First-principles data

crystal	space group	system	functional	remark	result	measured
GaLiSSe	I212121	+1.5% isotropic strain within the (001) plane	HSEsol	-	lowest zone-centre optic mode frequency (negative when imaginary) 89.82 cm⁻¹	-
Ag3AuSn2	P-3m1	-	HSE	-	ΔEf 0.1 eV atom⁻¹	-
LaOBr (lanthanum oxide bromide)	P4/nmm	under 1 GPa	r²SCAN	-	volume 21 Å3/atom	LaOBr (P4/nmm) at ambient pressure: volume = 21.07 Å³/atom (diffraction)
MgCd2ZnSe4	Amm2	-	r²SCAN	-	calculated energy band gap 1.6 eV	-
ReRh2	Immm	-	r2SCAN-L	-	volume 14 Å3/atom	-
BaCaMo4O8	Amm2	uniaxially strained by +1.2% along [001]	DFT-LDA	-	D(E) averaged from about 0.4 eV below to about 0.4 eV above EF 0.325 states/eV per atom	-
AlPt	Pm-3m	in the ScPt lattice	optB88-vdW	doubtful	average vF 8.769 10⁵ m/s	-
BSe	R-3m	-	r2SCAN+rVV10	-	calculated minimum vertical band gap 3.249 eV	-
HgPb2SeTe2	P1	-	MACE-MPA-0 (machine-learned potential)	-	modulus of rigidity (Hill average) 11.70 GPa; polycrystalline Young's modulus (Hill) 29.95 GPa; νH 0.280; isotropic aggregate VP 2.208 km/s; polycrystalline transverse sound velocity 1.222 km/s; ΘD (elastic) 125.7 K	-
Hg3S5SeZn3	P3m1	-	r²SCAN	-	lowest zone-centre optic mode frequency (negative when imaginary) 20.25 cm⁻¹	-
HgSeSn	Cmme	-1% isotropic strain within the (001) plane	HSE	-	calculated energy band gap 0.0 eV	-
Ag3Al2GaSe6	P31m	-	mTASK	-	orientationally averaged effective hole mass (harmonic average) 0.542 m₀	-
N6Zn	P21/c	-1% isotropic strain within the (001) plane	r2SCAN+D3(BJ)	-	calculated minimum vertical band gap 4.274 eV	-
Ba2CuZn	R3m	-	GGA-PBEsol	-	lowest zone-centre optic mode frequency (negative when imaginary) 45.00 cm⁻¹; phonon-limited in-plane resistivity ρab at 300 K 30.77 μΩ·cm; c-axis resistivity due to electron-phonon scattering at 300 K 48.43 μΩ·cm; electron-phonon coupling parameter 0.404; electron mean free path (EMFP) at 300 K 5.779 nm	-
Al6AsP5	P3m1	under 1 GPa	HSE03	-	calculated minimum vertical band gap 2.814 eV	-
Ga4P3N	P63mc	-	r²SCAN	-	average lattice thermal conductivity at 300 K 67.95 W m⁻¹ K⁻¹; lattice contribution to the thermal conductivity normal to the c axis at 300 K 64.14 W m⁻¹ K⁻¹; κph ∥ c at 300 K 75.58 W m⁻¹ K⁻¹; directionally averaged lattice thermal conductivity at 300 K without isotope scattering 71.11 W m⁻¹ K⁻¹	-